Simulation summary

SbSe<sub>3</sub> (P4/mmm, #123), same cell size and shape as AgSe<sub>3</sub> by GGA-PBE -> B<sub>0</sub> 74 GPa
Ag4TeO5 (P-1), +2% biaxial strain in the (010) plane, other dimensions held by GGA-PBEsol -> mean distance to the closest neighbouring atom 2.063 Å, minimum distance from Ag to its nearest neighbors 2.085 Å, longest center-to-vertex distance in the Ag coordination polyhedron 2.558 Å
D019 Ti3Ga (P63/mmc), +1.5% biaxial strain in the (0001) plane by r²SCAN -> lowest Γ-point phonon frequency excluding acoustic modes (imaginary reported as negative) 137.6 cm^-1
InVP2Br2 (P-6m2), -0.5% biaxial strain in the (0001) plane by PBE+D3(BJ) -> V/N 22.6 A^3/atom
kappa-phase Hf<sub>9</sub>W<sub>4</sub>S, (0001) biaxial strain, ε = -2% by GGA-PBEsol -> unit-cell parameter a 8.412 Å, cell parameter along the c axis 8.661 Å, density ρ 14.85 g/cm³, mean distance to the closest neighbouring atom 2.690 Å, minimum distance from Hf to its nearest neighbors 2.629 Å, longest center-to-vertex distance in the Hf coordination polyhedron 3.212 Å
rutile HfO<sub>2</sub>, (001) biaxial strain, ε = +1.5% by DFT-LDA (remark: without LO-TO splitting) -> top zone-centre optical mode 794 cm^-1 [expt.: unstrained HfO2 (monoclinic, P21/c): highest zone-centre phonon = 774 cm⁻¹ (highest Raman-active mode, Raman spectroscopy)]
Mo<sub>2</sub>SeTe<sub>3</sub> (P2<sub>1</sub>/m, #11), [001]–[010] shear strain: +2.25% by r2SCAN+D3(BJ) -> DOS within ~0.4 eV of E<sub>F</sub> 0.290 states/eV per atom, ΔE vs. the undeformed cell 0.717 meV atom⁻¹, shear stress σ<sub>s</sub> 0.416 GPa
LaYO<sub>3</sub> (P-3m1, #164), (0001) biaxial strain, ε = -1.5% by PBE0@PBE -> calculated band gap E<sub>g</sub> 6.57 eV
Cd3Zn2Se5 (R3m) by TPSS -> calculated E<sub>g</sub>^dir 0.817 eV [expt.: Cd0.6Zn0.4Se (alloy, hexagonal wurtzite, P63mc): band gap = 2.2 eV (film, 300 K, optical transmission)]
SnGe (Fmmm, #69), [010]–[100] shear strain: +1.5% by PET-OMAD-S (machine-learned potential) -> ΔE vs. the undeformed cell 0.398 meV atom⁻¹, shear stress σ<sub>s</sub> 0.370 GPa
Ag<sub>2</sub>In<sub>2</sub>SSe<sub>3</sub> (C2, #5), ε_[100] = -2.25%, uniaxial by PET-MAD-S 1.6 (machine-learned potential) -> V/N 26.7 A^3/atom
SnGe3O8 (P2), +2% uniaxial strain along [001] by GGA-PBEsol -> static dielectric constant 14.9
Fe<sub>2</sub>CoNi<sub>2</sub> (I4mm, #107) by PET-OMat-S (machine-learned potential) -> enthalpy of formation 0.01 eV atom⁻¹
Hf<sub>3</sub>ZrNb<sub>2</sub>N<sub>6</sub> (P-3m1, #164) by MACE-MPA-0 (machine-learned potential) -> elastic tensor component C<sub>44</sub> 153.1 GPa, ν<sub>H</sub> 0.315, polycrystalline P-wave velocity 6.343 km s⁻¹, polycrystalline shear wave velocity 3.297 km s⁻¹, Debye temperature from elastic constants 485.9 K
In<sub>5</sub>GaSe<sub>6</sub>, 2D form by optB86b-vdW (remark: doubtful) -> electron affinity (EA) 4.56 eV
FeNi3Si2 (P-3m1), at 3 GPa by GGA-PBE -> magnetic moment per atom 0.16 μB per atom